InGaAsSb (space group P3m1) (+3% shear deformation between [0001] and [1-100]) was studied in DFT-PBEsol (remark: without LO-TO splitting), where its maximum zone-center phonon frequency (no LO-TO splitting) equals 237 cm^-1.
Within DFT-r2SCAN, TaVSi4 (space group P2) (under biaxial strain of +2% in the (100) plane, other dimensions fixed) is found to have a D(E) averaged from about 0.4 eV below to about 0.4 eV above EF of 0.376 states/eV per atom.
Within DFT (LDA), TiNbN2 (space group P-6m2) (with the lattice vectors of TiMoN2) is found to have a D(E) averaged from about 0.2 eV below to about 0.2 eV above EF of 0.569 states/eV per atom and an average electron speed at the Fermi level of 2.611 10⁵ m/s.
Al3NPAs (space group P3m1) (+2.4% uniaxial deformation along [0001]) was studied in r2SCAN+D4, where its mean atomic volume equals 17.6 Å³ per atom.
Within DFT-HSE06, potassium hexabromotellurate (space group Fm-3m) (at 2 GPa) is found to have a calculated smallest valence-to-conduction band gap at the same k-point of 2.771 eV.
Li2VNbO6 (space group Amm2) was studied in DFT-PBE, where its lowest zone-center optical phonon frequency (negative if imaginary) equals 27.07 cm^-1.
sodium indate (space group R-3m) (biaxial ε∥ = +0.8%, (0001) plane) was studied in revPBE+D3, where its calculated energy gap equals 1.94 eV. When unstrained NaInO2 (rhombohedral delafossite, R-3m) is measured, the band gap is 3.9 eV (powder, diffuse reflectance spectroscopy).
A freestanding sheet of Ti4S4Te3Se was studied in r2SCAN+rVV10 (remark: doubtful), where its workfunction equals 4.79 eV.